First-principles data

Crystal, Symmetry, Case, Theory, Remark, Result, experimental value
Mg2CdZnO4, P4/mmm, -1.5% biaxial strain in the (100) plane, PBE, -, unit-cell parameter c 4.388 Å; calculated density 5.537 g cm⁻³; average nearest-neighbor distance 2.194 Å; shortest O–neighbor distance in the first coordination shell 2.194 Å; d_max from O to its first coordination shell 2.261 Å; relative change in the (100) interplanar spacing 1.505 %, -
ordered Ge0.2Si0.8C, I-4, -1% uniaxial strain along [110], PBEsol, -, unit-cell parameter c 4.422 Å; calculated density 3.827 g cm⁻³; average nearest-neighbor distance 1.892 Å; shortest C–neighbor distance in the first coordination shell 1.881 Å; d_max from C to its first coordination shell 1.977 Å; ⟨ε⊥⟩ 0.213 %, -
MnTe, P6_3/mmc, -, PBEsol, doubtful, unit-cell parameter c 6.240 Å, "a = 4.164, c = 6.726 Å (diffraction)"
ZnMgBr2I2, Pmm2, -, PBE+D3(BJ), doubtful, unit-cell parameter c 11.97 Å, -
Ba2PbSnO6, P4/mmm, +0.75% uniaxial strain along [100], PBEsol, -, unit-cell parameter c 4.207 Å; calculated density 7.702 g cm⁻³; average nearest-neighbor distance 2.256 Å; shortest O–neighbor distance in the first coordination shell 2.060 Å; d_max from O to its first coordination shell 2.164 Å; ⟨ε⊥⟩ -0.179 %, -
In2Te2S, R3m, -, PBE+D3(BJ), doubtful, unit-cell parameter c 28.37 Å, -
ZnGeO3 ilmenite, -, +1% biaxial strain in the (10-10) plane, PBE, -, unit-cell parameter c 14.19 Å; calculated density 5.921 g cm⁻³; average nearest-neighbor distance 1.928 Å; shortest Zn–neighbor distance in the first coordination shell 2.008 Å; d_max from Zn to its first coordination shell 2.036 Å; relative change in the (10-10) interplanar spacing -0.787 %, "ZnGeO3 (ilmenite type, high-pressure phase, R-3): a = 4.957, c = 13.86 Å"
delafossite LuAgO2, -, +0.5% uniaxial strain along [11-20], PBEsol, -, unit-cell parameter c 18.48 Å; calculated density 8.459 g cm⁻³; average nearest-neighbor distance 2.086 Å; shortest Lu–neighbor distance in the first coordination shell 2.220 Å; d_max from Lu to its first coordination shell 2.224 Å; ⟨ε⊥⟩ -0.115 %, "unstrained LuAgO2 (R-3m): a = 3.409, c = 18.588 Å (powder XRD)"
Li2CdZnF6, R3, +1.6% uniaxial strain along [11-20], PBEsol, -, unit-cell parameter c 14.01 Å; calculated density 4.543 g cm⁻³; average nearest-neighbor distance 1.976 Å; shortest Zn–neighbor distance in the first coordination shell 2.006 Å; d_max from Zn to its first coordination shell 2.100 Å; ⟨ε⊥⟩ -0.502 %, -
Ba2ZnN2, I4/mmm, -2% biaxial strain in the (100) plane, PBEsol, -, unit-cell parameter c 12.56 Å; calculated density 5.747 g cm⁻³; average nearest-neighbor distance 2.101 Å; shortest Ba–neighbor distance in the first coordination shell 2.539 Å; d_max from Ba to its first coordination shell 2.914 Å; relative change in the (100) interplanar spacing 1.657 %, "unstrained Ba2ZnN2 (I4/mmm): a = 4.152, c = 13.055 Å (diffraction)"
AgLiClBr, P3m1, +1% biaxial strain in the (10-10) plane, PBE, -, unit-cell parameter c 7.042 Å; calculated density 3.592 g cm⁻³; average nearest-neighbor distance 2.533 Å; shortest Li–neighbor distance in the first coordination shell 2.480 Å; d_max from Li to its first coordination shell 2.595 Å; relative change in the (10-10) interplanar spacing -1.331 %, -
high quartz (SiO2), -, +1% uniaxial strain along [11-20], PBE, -, unit-cell parameter c 5.559 Å; calculated density 2.363 g cm⁻³; average nearest-neighbor distance 1.624 Å; shortest Si–neighbor distance in the first coordination shell 1.623 Å; d_max from Si to its first coordination shell 1.626 Å; ⟨ε⊥⟩ -0.327 %, "unstrained SiO2 (β-quartz (high temperature), P6222): a = 4.999, c = 5.457 Å (high-temperature phase); unstrained SiO2 (β-quartz, P6222): density = 2533 kg/m³ (high-temperature phase)"
LaYAl2O6, I-42m, +1.6% uniaxial strain along [100], PBEsol, -, unit-cell parameter c 7.501 Å; calculated density 5.966 g cm⁻³; average nearest-neighbor distance 1.992 Å; shortest Y–neighbor distance in the first coordination shell 2.329 Å; d_max from Y to its first coordination shell 2.671 Å; ⟨ε⊥⟩ -0.341 %, -
Fe5Ni, R-3m, -1.6% biaxial strain in the (11-20) plane, PBE, -, unit-cell parameter c 18.67 Å; calculated density 6.851 g cm⁻³; average nearest-neighbor distance 2.350 Å; shortest Ni–neighbor distance in the first coordination shell 2.359 Å; d_max from Ni to its first coordination shell 2.389 Å; relative change in the (11-20) interplanar spacing 2.315 %, -
BaPtCd, P-6m2, -, PBEsol, doubtful, unit-cell parameter c 4.397 Å, -
MoSO6, Pmn2_1, -, rev-vdW-DF2, doubtful, unit-cell parameter c 4.165 Å, -
HfZrGe2O8, I-4, +1.5% biaxial strain in the (100) plane, PBEsol, -, unit-cell parameter c 10.67 Å; calculated density 7.135 g cm⁻³; average nearest-neighbor distance 1.843 Å; shortest O–neighbor distance in the first coordination shell 1.784 Å; d_max from O to its first coordination shell 1.789 Å; relative change in the (100) interplanar spacing -1.166 %, -
3R-AgInO2, -, -3.6% biaxial strain in the (10-10) plane, PBEsol, -, unit-cell parameter c 18.14 Å; calculated density 7.502 g cm⁻³; average nearest-neighbor distance 2.039 Å; shortest In–neighbor distance in the first coordination shell 2.137 Å; d_max from In to its first coordination shell 2.188 Å; relative change in the (10-10) interplanar spacing 3.672 %, "unstrained AgInO2 (R-3m): a = 3.277, c = 18.878 Å (diffraction)"
ordered Ge1.5Si1.5N4, P-6, +1.5% uniaxial strain along [1-100], PBEsol, -, unit-cell parameter c 3.001 Å; calculated density 4.245 g cm⁻³; average nearest-neighbor distance 1.775 Å; shortest Ge–neighbor distance in the first coordination shell 1.833 Å; d_max from Ge to its first coordination shell 1.874 Å; ⟨ε⊥⟩ -0.432 %, -
YSc3O6, R3, +1.5% biaxial strain in the (11-20) plane, PBE, -, unit-cell parameter c 14.70 Å; calculated density 4.170 g cm⁻³; average nearest-neighbor distance 2.095 Å; shortest O–neighbor distance in the first coordination shell 2.064 Å; d_max from O to its first coordination shell 2.403 Å; relative change in the (11-20) interplanar spacing -1.243 %, -
Cu2PbSnTe4, I-4, +0.8% biaxial strain in the (100) plane, PBEsol, -, unit-cell parameter c 12.64 Å; calculated density 6.262 g cm⁻³; average nearest-neighbor distance 2.655 Å; shortest Sn–neighbor distance in the first coordination shell 2.868 Å; d_max from Sn to its first coordination shell 2.878 Å; relative change in the (100) interplanar spacing -1.327 %, -
Fe6PtNi, P4/mmm, -1% uniaxial strain along [100], PBEsol, -, unit-cell parameter c 6.278 Å; calculated density 10.37 g cm⁻³; average nearest-neighbor distance 2.466 Å; shortest Pt–neighbor distance in the first coordination shell 2.545 Å; d_max from Pt to its first coordination shell 3.139 Å; ⟨ε⊥⟩ 0.429 %, -
KLiTa2O6, R3m, -, r²SCAN, doubtful, unit-cell parameter c 16.33 Å, -
InGa2AlO6, R3, -2% uniaxial strain along [11-20], PBEsol, -, unit-cell parameter c 13.65 Å; calculated density 6.259 g cm⁻³; average nearest-neighbor distance 1.921 Å; shortest Ga–neighbor distance in the first coordination shell 1.924 Å; d_max from Ga to its first coordination shell 2.140 Å; ⟨ε⊥⟩ 0.666 %, -
SrMg2CO, P3m1, -0.8% biaxial strain in the (10-10) plane, PBEsol, -, unit-cell parameter c 6.354 Å; calculated density 3.563 g cm⁻³; average nearest-neighbor distance 2.306 Å; shortest Mg–neighbor distance in the first coordination shell 2.216 Å; d_max from Mg to its first coordination shell 2.243 Å; relative change in the (10-10) interplanar spacing 0.509 %, -
Si3C, R3m, -3% uniaxial strain along [0001], PBEsol, -, unit-cell parameter c 17.51 Å, -
Fe2Ni, P-3m1, +1.5% biaxial strain in the (10-10) plane, PBEsol, -, unit-cell parameter c 2.454 Å; calculated density 8.464 g cm⁻³; average nearest-neighbor distance 2.407 Å; shortest Ni–neighbor distance in the first coordination shell 2.428 Å; d_max from Ni to its first coordination shell 2.454 Å; relative change in the (10-10) interplanar spacing -1.255 %, -
TaMoN2, P-3m1, +0.8% biaxial strain in the (10-10) plane, PBEsol, -, unit-cell parameter c 5.777 Å; calculated density 12.31 g cm⁻³; average nearest-neighbor distance 2.189 Å; shortest Ta–neighbor distance in the first coordination shell 2.204 Å; d_max from Ta to its first coordination shell 2.207 Å; relative change in the (10-10) interplanar spacing -0.579 %, -
CaMg2Sb2, P-3m1, +1.2% biaxial strain in the (10-10) plane, PBEsol, -, unit-cell parameter c 7.542 Å; calculated density 3.911 g cm⁻³; average nearest-neighbor distance 2.917 Å; shortest Ca–neighbor distance in the first coordination shell 3.229 Å; d_max from Ca to its first coordination shell 3.258 Å; relative change in the (10-10) interplanar spacing -0.765 %, "unstrained CaMg2Sb2 (Al2CaSi2 type, P-3m1): a = 4.66, c = 7.58 Å (X-ray diffraction), density = 3.95 g/cm³ (direct density measurement)"
Sr2LaRuO6, R-3, +3% biaxial strain in the (11-20) plane, PBE, -, unit-cell parameter c 14.63 Å; calculated density 5.449 g cm⁻³; average nearest-neighbor distance 2.134 Å; shortest O–neighbor distance in the first coordination shell 1.977 Å; d_max from O to its first coordination shell 2.012 Å; relative change in the (11-20) interplanar spacing -2.709 %, -
LiOH, P4/nmm, +2% biaxial strain in the (001) plane, r2SCAN+D3(BJ), doubtful: two programs disagree under rev-vdW-DF2, unit-cell parameter c 3.960 Å, "unstrained LiOH (tetragonal, P4/nmm): a = 3.55, c = 4.35 Å"
BaSrZrNbO6, P4mm, -1.2% biaxial strain in the (100) plane, PBE, -, unit-cell parameter c 8.213 Å; calculated density 5.963 g cm⁻³; average nearest-neighbor distance 2.209 Å; shortest Sr–neighbor distance in the first coordination shell 2.851 Å; d_max from Sr to its first coordination shell 2.927 Å; relative change in the (100) interplanar spacing 0.723 %, -